Calculated properties

Formula; Symmetry; System; Functional; Remark; top zone-centre optical mode [cm-1]; measured
rhombohedral SnSrS₂; R3̄m; -; PBEsol; without LO-TO splitting; 240; -
RhIrCu4; P4/mmm; -; PET-OMAD-S (machine-learned potential); without LO-TO splitting; 252; -
tetragonal SnHgCuNaSe₄; I4̄; +1.2% biaxial strain in the (110) plane; PBEsol; without LO-TO splitting; 219; -
triclinic GaInLi₂SeTe₃; P1; at 6 GPa; r2SCAN; without LO-TO splitting; 362; -
perovskite AlTi₃C; -; +0.75% uniaxial strain along [110]; HSE06; without LO-TO splitting; 721; -
rhombohedral AuSr₂O₂Br; R3̄m; -; r²SCAN+D3(BJ)-ATM; without LO-TO splitting; 599; -
orthorhombic Al₃RhRu₂; Cmmm; -; HSE06; without LO-TO splitting; 350; -
tetragonal ZrGeTe; P4/nmm; -; PET-OMAD-S (machine-learned potential); without LO-TO splitting; 226; -
tetragonal Ag₂MgSiSe₄; I4̄2m; -3% uniaxial strain along [001]; PBEsol; without LO-TO splitting; 397; -
tetragonal InScY₂N₄; P4/mmm; -1.5% biaxial strain in the (001) plane; MACE-MPA-0 (machine-learned potential); without LO-TO splitting; 468; -
tetragonal Sr₂NaSbO; P4/mmm; -; MACE-MPA-0 (machine-learned potential); without LO-TO splitting; 274; -
chalcopyrite ZnSnAs2; I-42d; -; LDA; without LO-TO splitting; 252; -
BaCd3Te4; P4/mmm; -; PBEsol; without LO-TO splitting; 177; -
trigonal SnPb₂Se₂Te; P3̄m1; +4.5% biaxial strain in the (10-10) plane, other dimensions held; SevenNet-0 (machine-learned potential); without LO-TO splitting; 132; -
tetragonal CoBa₃N₂O; P4/mmm; -; r2SCAN; without LO-TO splitting; 719; -
27R-SiC; R3m; +1.6% biaxial strain in the (0001) plane, other dimensions held; r2SCAN; without LO-TO splitting; 943; unstrained SiC (3C (zinc blende), F-43m): highest zone-centre phonon = 797.5 cm⁻¹ (292 K, FTIR reflectance)